| Crystal | Symmetry | Case | observed | Theory | Remark | Result |
|---|---|---|---|---|---|---|
| sodium copper chromium fluoride (NaCu2CrF7) | C2/c, no. 15 | - | - | PBE+U | - | magnetic moment 0.36 μB per atom |
| intermetallic Hf3Mo3Sn2 | R32, no. 155 | - | - | SevenNet-l3i5 (machine-learned potential) | - | bulk modulus 146 GPa |
| potassium chloride (KCl) | - | - | electron mass = 0.922 m_e (polaron mass, low temperature, cyclotron resonance) | PBE+SOC | - | electron effective mass 0.45 electron masses |
| Cs6OCl4 | R-3c | +2% biaxial strain in the (0001) plane, other dimensions held | - | MACE-MPA-0 (machine-learned potential) | - | energy relative to the unstrained cell 2.773 meV/atom; mean in-plane stress, positive in tension 0.525 GPa |
| Mo2 S7 Se1 W2 | Cm, no. 8 | (100)-plane biaxial strain: +1.2% | - | PBE+D3(BJ) | - | longest distance from S to its first shell of neighbours 2.420 Å; strain normal to the (100) plane -0.401 % |
| tantalum arsenide (TaAs) | I4_1md, no. 109 | - | - | BLYP | - | bulk modulus 150 GPa |
| zirconium hydride (Zr4H5) | P-42m, no. 111 | - | - | PBE | - | formation energy -0.48 eV per atom |
| NaTl-type LiCd | Fd-3m, no. 227 | - | - | PBEsol | - | elastic constant C44 37.77 GPa; Poisson's ratio (Hill average) 0.307 |
| BaCdBiF | P4/nmm | +1% uniaxial strain along [001] | - | PBE0@PBE | - | computed smallest direct gap 1.471 eV |
| SrCaO2 | Pnma | - | - | PBE | doubtful: it includes the strain energy of another functional's geometry | formation energy -2.72 eV per atom |
| fluorite-type CoSi2 | - | under an applied pressure of 6 GPa | CoSi2 (Fm-3m) at ambient pressure: volume = 12.87 Å³/atom (diffraction) | CHGNet 0.3.0 (machine-learned potential) | - | volume 12.4 Å³ per atom |
| S1 Se1 Sn2 | - | ultrathin sheet | - | PBEsol | - | ionization energy 4.54 eV |
| chalcopyrite CuGaTe2 | - | (001)-plane biaxial strain: +1.6% | - | r2SCAN+D3(BJ)-ATM | - | volume 27.3 Å³ per atom |
| magnesium zinc selenide (MgZnSe2) | R-3m, no. 166 | - | - | PBE | - | density 5.100 g/cm³; mean distance to the nearest neighbour 2.707 Å; lattice constant a 3.850 Å; lattice constant c 18.84 Å; shortest distance from Zn to another atom 2.693 Å |
| tungsten molybdenum telluride (WMo3Te8) | P-6m2, no. 187 | (0001)-plane biaxial strain: -1.2% | - | PBE | - | computed smallest direct gap 1.078 eV |
| potassium lanthanum cadmium oxide (KLaCd2O4) | P4/mmm, no. 123 | ε_[100] = -0.5%, uniaxial | - | SevenNet-0 (machine-learned potential) | - | volume 16.8 Å³ per atom |
| tantalum molybdenum chromium nitride (TaMo2CrN4) | P3m1, no. 156 | under an applied pressure of 6 GPa | - | MACE-MPA-0 (machine-learned potential) | - | volume 9.8 Å³ per atom |
| FeSeO3F | P21/c | - | volume = 12.81 Å³/atom (293 K, diffraction) | PBE+U | - | volume 13.5 Å³ per atom |
| Ge1 Nb1 O4 | I-4m2, no. 119 | - | - | PET-OMAD-S (machine-learned potential) | - | lowest optical phonon at the zone centre (negative if imaginary) 148.7 cm⁻¹ |
| silver hydride (Ag2H) | P-3m1, no. 164 | - | - | PBE | - | density of states within about 0.2 eV of the Fermi level 0.134 states/eV per atom |
| intermetallic Tl2Al5 | C2/m, no. 12 | - | - | PET-OMAD-S (machine-learned potential) | without LO-TO splitting | highest zone-center phonon 340 cm⁻¹ |
| Ge2 Pt1 Te3 | Immm, no. 71 | - | - | r²SCAN | - | density of states within about 0.2 eV of the Fermi level 0.386 states/eV per atom |
| Co6 Ge4 Si2 Zr1 | P-6m2, no. 187 | - | - | r²SCAN | - | density of states within about 0.4 eV of the Fermi level 0.537 states/eV per atom |
| lithium niobium bismuth oxide (Li2NbBiO6) | R3, no. 146 | (0001)-plane biaxial strain: +3.6% | - | PBEsol | - | computed band gap 1.30 eV |